Calculated properties

According to r²SCAN+U, Na6Cu3Ti2GeO12 (No. 2) has a volumetric mass density of 4.54 g/cm^3 and an energy above the convex hull of competing phases of 44 meV per atom.
According to Boltzmann equation in PET-MAD, on a structure that the potential relaxed and DFT didn't, Rb3Zn7TlSn6Sb10 (R3c) (temperature: 300) has a directionally averaged lattice contribution to the thermal conductivity at 300 K (MLFF + BTE) of 0.32 W m-1 K-1, a phonon thermal conductivity in the direction of highest conductivity at 300 K from Boltzmann transport calculations with an ML potential of 0.33 W m-1 K-1, a smallest principal value of the MLIP-based BTE lattice thermal conductivity tensor at 300 K of 0.31 W m-1 K-1, an anisotropy factor κ_lat(max)/κ_lat(min) at T = 300 K from the BTE with MLIP force constants of 1.07, a Tr(κL)/3 of the isotope-pure crystal at 300 K from the phonon Boltzmann equation with an ML interatomic potential of 0.32 W m-1 K-1 and an average fractional linewidth Γ/ω at T = 300 K from the phonon BTE with an ML potential of 6.20 %.
According to HSE06, TlBa2NbO6 (R-3m) has a V/N of 15.7 Å^3/atom.
When MoO2 (P21/c) is measured, the volume is 10.96 Å³/atom (diffraction). According to r²SCAN+rVV10, MoO2 (R3m) has a V/N of 11.2 Å^3/atom.
At the PBEsol level, Li19Cu2Zn3Si8 (P-4) shows a V/N of 13.2 Å^3/atom.
At the linear response in r²SCAN level, HoYRu2B4 (No. 31) shows an electron-phonon mass enhancement parameter λ of 1.17.
In the lab, NaNbO3 (orthorhombic, Pbcm) shows a density of 4.55 g/cm³. At the r2SCAN level, N-phase sodium niobate shows a volumetric mass density of 4.55 g/cm^3, an energy above the convex hull of competing phases of -51 meV per atom and an E_coh per atom of 5.95 eV atom⁻¹.
According to r²SCAN+D4, ordered Ge0.5Si0.5As (No. 160) has a G of 27 GPa and a Young modulus of 64 GPa.
At the r2SCAN level, calcium orthostannate (Ca2SnO4) (No. 189) shows a net spin moment of 0.00 μ_B/atom.
According to vdW-DF-cx, In2MoS2 (R-3m) has a V/N of 20.8 Å^3/atom.
According to r2SCAN, RuAl6Ge2 (P-62m) has a ⟨ε2^inter⟩ (λ = 800–2500 nm) of 22.8, a mean absorption cross section per unit volume of a small sphere in water at wavelengths from 700 to 1350 nm of 4.3 μm² per μm³ and a mean absorption cross section per unit volume of a small sphere in water at wavelengths from 400 to 700 nm of 6.9 μm² per μm³.
According to r²SCAN+rVV10, KCu2VTe4 (No. 40) has a ΔEf of -0.48 eV atom⁻¹.
According to r²SCANh, of the electrons alone, at long wavelengths, BaTiOF4 (No. 9) has an optical birefringence of 0.175 and a real part of the refractive index of 1.648.
At the r2SCAN level, Na2Cr3Hf4Si3O24 (No. 5) shows a V/N of 15.5 Å^3/atom.
According to r2SCAN, SmAl2C2 (No. 62) has a ΔEf of -0.16 eV atom⁻¹.
At the r2SCAN level, the (121) surface of LiZnTiVN4 (I-4) (remark: may be polar) shows a surface energy per unit area of 1.88 J m⁻².
According to r2SCAN, KNa2PO4 (No. 14) has a volumetric mass density of 2.70 g/cm^3, an energy above the convex hull of competing phases of 2 meV per atom and an E_coh per atom of 4.60 eV atom⁻¹.
At the Boltzmann equation in r²SCAN+U level, HgNiO2 (No. 166) (temperature: 300) (remark: without scattering by spins) shows a r2SCAN+U direction-averaged lattice thermal conductivity κL at 300 K of 21.4 W m-1 K-1, a minimum over directions of the lattice thermal conductivity κl at 300 K from Boltzmann transport using r2SCAN with a Hubbard U correction of 17.25 W m-1 K-1 and a ratio of maximum to minimum directional lattice thermal conductivity at 300 K from the Boltzmann transport equation with r2SCAN+U of 1.71.
According to r²SCAN+rVV10, Ta2Ru4ZnSi (No. 123) has a bulk modulus K of 276 GPa.
According to r²SCAN+rVV10, ordered Cd0.5Zn0.5Sb (No. 29) has a ΔEf of -0.07 eV atom⁻¹.
According to r2SCAN, ScCuSn (No. 216) has a V/N of 19.8 Å^3/atom.
At the r²SCAN, for the best-conducting or the mean polarisation level, Hg2TeF5 (P41212) shows an Epl of the lowest plasmon mode (best-conducting or average polarization) of 2.24 eV.
Measurements on SnTe (Fm-3m) find a volume of 31.11 Å³/atom (diffraction). According to r2SCAN, tin(II) telluride (SnTe) (No. 62) has a V/N of 33.7 Å^3/atom.
At the r2SCAN level, a (112) slab of AgCd3 (No. 139) shows a workfunction of 4.25 eV.